{"formula": "triclinic Ge1 O3 Sr1", "sg": "P-1", "xc": "DFT-r2SCAN", "average volume per atom [Å^3/atom]": 16.2, "lab value": "Ge1 O3 Sr1 (C2/c): volume = 15.91 Å³/atom (293 K, diffraction)"}